[LDA] V2Ir in I4/mmm, No. 139: volume per atom = 13 Å³ per atom
[rVV10] monoclinic benzene (C6H6) in P2_1/c, No. 14, biaxially strained by +1.5% in the (001) plane: volume per atom = 9 Å³ per atom; vs measured: unstrained C6H6 (P21/c): volume 8.37 Å³/atom (120 K, diffraction)
[PBEsol] TiAu4 in I4/m, No. 87, -3% uniaxial strain parallel to [110]: volume per atom = 16 Å³ per atom
[LDA] CO2 in Fm-3m: volume per atom = 7 Å³ per atom; vs measured: CO2 (Pa-3): volume 14.82 Å³/atom (150 K, diffraction)
[PBEsol] LiMgSc8Cd2Zn4 in P2/m, No. 10: volume per atom = 20 Å³ per atom
[PBEsol] Na2HgSnS2Te2 in Fmm2, No. 42, +1.5% uniaxial strain parallel to [001]: volume per atom = 32 Å³ per atom
[PBEsol] La2Y3LuO9 in P3m1, No. 156: volume per atom = 14 Å³ per atom
[SevenNet-l3i5 (machine-learned potential)] Pb7S5Se2 in R-3m, at 4 GPa: volume per atom = 26 Å³ per atom
[optB88-vdW] Cs2UO4 in I4/mmm, No. 139, biaxially strained by +1.5% in the (001) plane: volume per atom = 21 Å³ per atom
[PBEsol] Cu6S5Se in C222, No. 21: volume per atom = 17 Å³ per atom
[MACE-MPA-0 (machine-learned potential)] cubic perovskite RbMnCl3: volume per atom = 26 Å³ per atom
[SevenNet-0 (machine-learned potential)] Fe3Ni2 in P4/mmm, No. 123: volume per atom = 11 Å³ per atom
[r2SCAN] MnCo2Pb in Fm-3m, No. 225, +0.75% uniaxial strain parallel to [001]: volume per atom = 14 Å³ per atom
[PET-MAD-S 1.6 (machine-learned potential)] RaSrSTe in P2/m, Pm order with 67% unlike pairs: volume per atom = 37 Å³ per atom
[r2SCAN] ScAgGa in P-6m2: volume per atom = 18 Å³ per atom
[SCAN] Sr2PdAg in P4/mmm, No. 123: volume per atom = 27 Å³ per atom
[WC] wurtzite HgTe: volume per atom = 35 Å³ per atom; vs measured: HgTe (F-43m): volume 34.01 Å³/atom (diffraction)
[MACE-MPA-0 (machine-learned potential)] CdBiAsO5 in P-1, No. 2, biaxially strained by -3% in the (001) plane: volume per atom = 15 Å³ per atom
[PBEsol] V9Re4 in R-3m: volume per atom = 13 Å³ per atom
[r2SCAN] layered hexagonal MgMoN2, -0.5% uniaxial strain parallel to [11-20]: volume per atom = 10 Å³ per atom; vs measured: unstrained MgMoN2 (P63/mmc): volume 9.68 Å³/atom (298 K, diffraction)
[PET-OMAD-S (machine-learned potential)] Hf3NbCN2 in Imm2, No. 44, +1% uniaxial strain parallel to [001]: volume per atom = 13 Å³ per atom
[r²SCAN+SOC] Li3AcAs2 in P-3m1, No. 164: volume per atom = 21 Å³ per atom
[HSE06] Cs3K3Bi2 in P3m1, No. 156: volume per atom = 52 Å³ per atom
[r²SCAN+D3(BJ)] fcc Ar in Fm-3m (remark: doubtful: two programs disagree under rVV10): volume per atom = 37 Å³ per atom
[MS2] HfZrSi2C4 in P3m1: volume per atom = 13 Å³ per atom
[SevenNet-0 (machine-learned potential)] CoNi2Ag3Pt6 in Pm: volume per atom = 15 Å³ per atom
[MACE-MPA-0 (machine-learned potential)] CaPbTeO6 in P312, No. 149: volume per atom = 15 Å³ per atom
[rVV10] C5H5Br5 in P2_1/c, No. 14, 4 GPa: volume per atom = 14 Å³ per atom; vs measured: C5H5Br5 (P21/c) at ambient pressure: volume 16.50 Å³/atom (150 K, diffraction)
[MACE-MPA-0 (machine-learned potential)] Ir4Mn in R-3m, No. 166 (remark: not the ground state): volume per atom = 14 Å³ per atom
[BEEF-vdW] GeSb4Se7 in P-3m1: volume per atom = 29 Å³ per atom
[PET-MAD-S 1.6 (machine-learned potential)] Mo4W5 in C2/m, No. 12, biaxially strained by -1% in the (001) plane: volume per atom = 16 Å³ per atom
[HSE06] Y6As2P3Te in C2/m: volume per atom = 24 Å³ per atom